Computed values

## tetragonal V5RhIn2 (P-4m2)
PBEsol+DMFT results
calculated band gap E_g: 0.00 eV

## tetragonal antimony trioxide (P-421c)
DD-r2SCANH results
calculated band gap E_g: 3.95 eV
lab value: Sb2O3 (phase not stated): band gap = 4.2 eV

## Pb4GeTe5 (R-3m)
GGA-PBEsol results
volume: 31.8 Å³ per atom

## triclinic Ge8H26Al2N4 (P-1)
mBEEF results
remark: doubtful: it includes the strain energy of another functional's geometry
enthalpy of formation: -0.05 eV per atom

## Sc2Si3 (Immm)
r²SCAN results
mass per unit volume: 3.414 g cm⁻³
average nearest-neighbor distance: 2.560 angstrom
unit-cell parameter a: 3.725 angstrom
length of lattice vector b: 5.736 angstrom
lattice parameter c: 7.928 angstrom
average Si-site bond length (first coordination sphere): 2.695 angstrom

## monoclinic CoPt7Ge4 (Pm)
GGA-PBEsol results
near-Fermi-level density of states (DOS, window half-width ≈ 0.4 eV): 0.392 states/eV per atom

## orthorhombic Mg2PN3 (Cmc21), (100) biaxial strain, ε = +2.4%
vdW-DF-C09 results
calculated direct band gap: 4.377 eV

## Ba2CaTaO6 (C2/m), +1% biaxial strain in the (001) plane
MACE-MPA-0 (machine-learned potential) results
volume: 16.0 Å³ per atom

## SnSi8C (R3m), -2.4% uniaxial strain along [11-20], other dimensions held
r²SCAN results
calculated band gap E_g: 0.00 eV

## rhombohedral NaZn4As3 (R-3m), under uniaxial strain of +0.8% in the [11-20] direction
r²SCAN results
strain energy per atom: 0.375 meV per atom
tension-positive uniaxial stress: 0.848 GPa

## monoclinic CuHg2AlSe4 (Cm), under uniaxial strain of +1% in the [001] direction
SG4 results
volume: 24.8 Å³ per atom

## hexagonal strontium oxide (P63/mmc), (11-20) biaxial strain, ε = +2%
TASK results
calculated band gap E_g: 4.75 eV
lab value: unstrained SrO (rocksalt, Fm-3m): band gap = 6.1 eV (powder, O K-edge XES and XAS)

## monoclinic HfSnS3Se (Cm)
rev-vdW-DF2 results
enthalpy of formation: -0.98 eV per atom

## trigonal GaGeSb (P-3m1)
r²SCAN results
near-Fermi-level density of states (DOS, window half-width ≈ 0.2 eV): 0.052 states/eV per atom

## tetragonal FeIrNi6 (P4/mmm)
PET-OMat-S (machine-learned potential) results
frequency of the lowest Γ-point optical mode (negative values denote imaginary frequencies): 119.6 cm-1

## Sc5Ga3N8 (C222)
GGA-PBEsol results
directional harmonic mean hole mass ⟨1/m_h*⟩⁻¹: 0.458 mₑ
relative energy E_rel (reference: P2/m ordering): 10.56 meV per atom

## FeMoSe4Cl (P4/nmm)
r2SCAN+rVV10 results
total magnetic moment per atom: 0.08 μ_B/atom

## TbTe (Fm-3m), -2% biaxial strain in the (110) plane
GGA-PBEsol results
average in-plane stress (tensile positive): -1.989 GPa

## orthorhombic Ti3Pb5 (Pmmm)
r²SCAN results
near-Fermi-level density of states (DOS, window half-width ≈ 0.2 eV): 0.593 states/eV per atom

## RuNiF6 (R-3)
GGA-PBEsol results
enthalpy of formation: -1.68 eV per atom

## tetragonal Ba4Mg3Li (P4/mmm)
GGA-PBEsol results
frequency of the lowest Γ-point optical mode (negative values denote imaginary frequencies): 34.87 cm-1

## tetragonal Y2Sc2Ge2N (I4/mmm)
GGA-PBEsol results
volume: 19.4 Å³ per atom

## monoclinic CrInTe4 (P2/m)
LDA results
near-Fermi-level density of states (DOS, window half-width ≈ 0.4 eV): 0.527 states/eV per atom
highest spin moment of any atom: 2.542 Bohr magnetons

## ScIrCoSn (F-43m)
PET-OMat-S (machine-learned potential) results
B_0: 152 GPa